C12H7Cl3 (P-1): calculated and measured properties

Volume
- expt.: 12.06 Å³/atom (90 K, diffraction)
- calculated, r2SCAN+rVV10: 11.67 Å³/atom